[GFN1-xTB (tight binding)] Tl₂Ga₂In₃P₇ in #160: softest optical mode frequency at q = 0 (negative if unstable) = 26.12 cm^-1
[rVV10] Al2N in R-3m: formation energy = -0.6 eV per atom
[r2SCAN+D3(BJ)] A15 IrV₃ in #223, +3.6% equibiaxial strain in (111): volume = 14 A^3/atom; vs experiment: unstrained IrV3 (Pm-3n): volume = 13.70 Å³/atom (diffraction)
[DFT (LDA)] Zn₄MgSSe₄ in #119, uniaxially strained by -1% along [001]: volume = 22 A^3/atom
[WC] PbOsTaLi in #216: softest optical mode frequency at q = 0 (negative if unstable) = 131.6 cm^-1
[PBEsol+SOC] Be5Sc in P6/mmm: DOS within ~0.2 eV of E_F = 0.282 states/eV per atom
[DFT-PBEsol] Pb3Ta2O8 in R-3m, on the lattice of Ba3Ta2O8 (remark: without LO-TO splitting): maximum zone-center phonon frequency (no LO-TO splitting) = 863 cm^-1
[DFT-r2SCAN] Er₂SbO₂ in #139: total magnetic moment per atom = 1.2 μB per atom